formula	space group	case	method	remark	result	observed
Al3N2P	#156	-	PET-OMat-S (machine-learned potential)	-	bulk modulus 129 GPa	-
Al3GaN4	#221	C_N defect (next to 6 Al), 1 of 16 replaced	HSE	-	calculated widest gap near the Fermi level 2.518 eV; calculated gap between filled and empty levels 0.000 eV; largest spin moment on one atom 0.189 μB	Al3GaN4 (alloy, P63mc): band gap = 5.2 eV (film, doped, 295 K, photoluminescence)
Ba2SnTiO6	#225	Hf_Sn defect, 1 of 4 replaced	PET-OMat-S (machine-learned potential)	-	substitution energy -5.9 eV	-
BiBr3	P-31m	-	vdW-DF-cx	-	calculated band gap 2.6 eV	-
Lu2VAsO8	#119	-	r²SCAN	-	hole mass (harmonic mean over directions) 5.653 m_e; shear modulus (Hill average) 63.12 GPa; Young's modulus (Hill average) 166.2 GPa; highest zone-centre vibration of the computed cell 919.0 cm⁻¹; energy of mixing from LuAsO4 and LuVO4 in the I41/amd structure 0.189 meV/atom; Poisson's ratio (Hill average) 0.317	-
Ti2N2S	#36	-	GGA-PBE	-	mean electronic relative permittivity 7.811	-
(11-20) Al3PAs2 surface	#156	6.0-Å-thick slab	PBE0@PBE	-	calculated band gap 1.7 eV	-
(11-20) SnPbGe2 surface	#160	8.9-Å-thick slab	GGA-PBE	doubtful	density of states within about 0.2 eV of the Fermi level 0.140 states/eV per atom	-
GeSiO4	#113	-	GGA-PBE	-	calculated band gap 2.6 eV	-
(11-20) InGaN2 surface	#156	5.0-Å-thick slab	LDA	-	electron affinity 5.1 eV	-
GeBiSbTe4	#160	-	LDA	-	energy of formation -0.1 eV/atom	-
RuGe	Pm-3m	Au substituting for Ru, 1 in 16	r²SCAN	-	lattice constant a 3.030 Å; mean distance from the doped site to its 8 nearest neighbours 2.714 Å; change in volume per atom 1.735 %	-